First-principles data

Task: estimate the RPA, on RPBE's structures result for a (111)-oriented surface of orthorhombic NbWB₂ (No. 38).
Answer: ΔE_ads of CO at the RPA level -1.48 eV

Q: What does DFT (r2SCAN) give for a neutral O vacancy in pyrochlore Bi2Sn2O7 (Fd-3m) (O-rich)?
A: The formation enthalpy is 3.29 eV.

Q: What does hybrid DFT (HSE06) give for tetragonal KLiS (No. 129)?
A: The theoretical E_g^dir is 4.19 eV.

Task: estimate the a hydrogen-like model (on r2SCAN+rVV10's band mass) result for C_As in chalcopyrite MgGeAs₂ (remark: a hydrogen-like estimate).
Answer: depth of the deepest C level 0.03 eV and carbon acceptor depth relative to the valence band edge 0.03 eV

Q: What does DFT (r2SCAN) give for cubic Ba₂HfTiO₆ (No. 225)?
A: The theoretical E_g^dir is 2.90 eV.

Q: What does hybrid DFT (HSE06) give for tolovkite (IrSbS)?
A: The hole Fermi surface complexity factor (HSE06) is 5.8, the hole mass m_h along the lowest-mass direction with the HSE06 hybrid functional is 0.45 m_e, the largest principal hole effective mass (HSE06) is 0.45 m_e, the minimum vertical separation between the two highest valence bands near the VBM (HSE06) is 0.19 eV, the assured hole Fermi surface complexity factor (HSE06) is 5.8 and the assured HSE06 hole DOS effective mass is 1.44 m_e.

Q: What does hybrid DFT (HSE06) give for K2B4O5(OH)4·H2O (P-1)?
A: The theoretical E_g^dir is 7.15 eV.

Task: estimate the hybrid DFT (HSE06) result for tetragonal TlSr₈Al₁₁O₂₄Se₂ (No. 81).
Answer: net spin moment 0.00 μB per atom

Task: estimate the r2SCAN+rVV10 result for Li2PdSn (F-43m).
Answer: volume per atom 15.7 A^3/atom

Q: What does r2SCAN+rVV10 give for cubic Ba₃SbI₃ (No. 214)?
A: The net spin moment is 0.00 μB per atom.

Q: What does hybrid DFT (HSE06) give for tetragonal ordered CdTe₀.₅Se₀.₅ (No. 115)?
A: The theoretical VBM–CBM gap is 1.35 eV.

Task: estimate the hybrid DFT (HSE06) result for triclinic Li₄WO₅ (No. 2).
Answer: theoretical VBM–CBM gap 5.17 eV
In experiments on it, the band gap is 4.12 eV (powder, UV-Vis diffuse reflectance).

Task: estimate the DFT (r2SCAN) result for orthorhombic La₃NiIr₂ (No. 62).
Answer: rigidity modulus 17 GPa and elastic modulus 46 GPa

Q: What does hybrid DFT (HSE06) give for CdIn4Sb4Se (Cm)?
A: The theoretical VBM–CBM gap is 0.38 eV.

Task: estimate the hybrid DFT (HSE06) result for rhombohedral Sr₃Ga₂O₆ (No. 161).
Answer: theoretical E_g^dir 4.68 eV and theoretical band gap including spin-orbit coupling 4.68 eV

Q: What does DFT (r2SCAN) give for the (-111) surface of Ga7WSi8O28 (P1) (remark: may be polar)?
A: The surface formation energy is 1.10 J/m^2.